Computed values

Calculations on wurtzite InN [P63mc] (-0.75% uniaxial strain along [1-100]) with DFT-r2SCAN yield a V/N of 15.6 Å^3/atom. Measurements on unstrained InN (P63mc) find a volume of 15.39 Å³/atom (diffraction).
With DFT-PBE, we obtain for Pb$_2$SnTiO$_6$ (lead tin titanium oxide) [#87] a V/N of 13.2 Å^3/atom.
Calculations on In8P5As3 [Pm] (+1.6% uniaxial strain along [100]) with GFN1-xTB (tight binding) yield a V/N of 27.3 Å^3/atom.
With MACE-MPA-0 (machine-learned potential), we obtain for HfSnO$_4$ (hafnium tin oxide) [#166] a V/N of 11.0 Å^3/atom.
Calculations on YAlO$_3$ (yttrium aluminum oxide) [#167] (under biaxial strain of +0.5% in the (0001) plane) with PW91 yield a V/N of 10.4 Å^3/atom. Experiment gives unstrained YAlO3 (P63/mmc) a volume of 12.34 Å³/atom (diffraction).
With DFT-r2SCAN, we obtain for K$_3$RbO$_2$ (potassium rubidium oxide) [#224] (4 GPa) a V/N of 20.5 Å^3/atom.
Calculations on Ag$_2$F$_3$ (silver fluoride) [#167] with DFT-r2SCAN yield a V/N of 15.2 Å^3/atom.
Calculations on HfTi3Si2Ge2 [Pm] (at 3 GPa) with MACE-MPA-0 (machine-learned potential) yield a V/N of 15.7 Å^3/atom.
With rev-vdW-DF2, we obtain for As1 Ga1 In1 Sb1 [#160] a V/N of 30.2 Å^3/atom.
Calculations on Ge1 Si1 [#146] with PET-MAD-S 1.6 (machine-learned potential) yield a V/N of 19.4 Å^3/atom.
Calculations on HfSiO4 [I-4m2] (-0.75% biaxial strain in the (001) plane) with DFT (LDA) yield a V/N of 10.9 Å^3/atom. Measurements on unstrained HfSiO4 (I41/amd) find a volume of 10.73 Å³/atom (diffraction).
Calculations on Pb2 Se1 Te1 [#8] with DFT-r2SCAN yield a V/N of 32.4 Å^3/atom.